Computed values

hexagonal LiIO3 (lithium iodate) (No. 173), (10-10) face, 9.4 Å film / PBEsol / electron affinity: 2.86 eV
zinc-blende InP (F-43m), (110) surface, 6.3 Å film / PBE / electron affinity: 4.51 eV [experiment: electron affinity = 4.4 eV ((110) face, derived from the photoelectric threshold)]
Ga2O3 (gallium(III) oxide), (0001) film, about 9 Å thick, with Lu for the outermost Ga / SCAN / electron affinity: 1.06 eV
silicon-I(001) surface, 12.3 Å film, hydrogen-capped / PBE / electron affinity: 3.87 eV
ullmannite-type PdSbTe(001) surface, 6.6 Å film / optB86b-vdW / electron affinity: 4.80 eV
HfGeO4 (I41/a), (001) surface, 10.4 Å film / PBEsol / electron affinity: 3.85 eV
6H-zinc sulphide(10-10) surface, 10.9 Å film / PBE+rVV10L / electron affinity: 4.10 eV [experiment: ZnS (phase not stated): electron affinity = 3.9 eV (300 K)]
trigonal H2CdO2 (No. 164), sheet, 1 layer / rev-vdW-DF2 / electron affinity: 2.50 eV
cubic K2NaAlF6 (dipotassium sodium hexafluoroaluminate) (No. 225), (110) face, 8.6 Å film / r²SCAN / electron affinity: 1.58 eV
InGaSe2 (P-3m1), sheet, 2 layers / HSE06@PBE / electron affinity: 4.34 eV
monoclinic InGaAlAs3(010) surface (No. 8), 8.3 Å film / HSE06@PBE / electron affinity: 3.61 eV
corundum-type indium(III) oxide(0001) surface, 4.9 Å film / HSE06@PBE / electron affinity: 4.28 eV [experiment: In2O3 (Ia-3): electron affinity = 4.5 eV]